DFT results

Formula	Space group	experiment	Theory	Result
ScCu2PS2	I4/mmm	-	DFT-PBE	electronic density of states near the Fermi level (within about 0.2 eV) 0.740 states/eV per atom
CaF2	Fm-3m	density = 3.1 g/cm³ (fluorspar, approximate, natural mineral), a = 5.463 Å (fluorite type)	DFT-PBEsol	density 3.245 g/cm3; average nearest-neighbor distance 2.350 angstrom; unit-cell parameter a 5.427 angstrom; ⟨d_NN⟩ (Ca site, 8-fold coordination) 2.350 angstrom
cubic CsMnF₃	-	ordered moment = 4.77 μB (for Mn, 10 K, neutron powder diffraction)	WC	maximum site-projected spin moment 4.317 μB
MgHg₂N₂	P3̄m1, No. 164	-	PET-OMAD-S (machine-learned potential)	E_f 0.47 eV atom⁻¹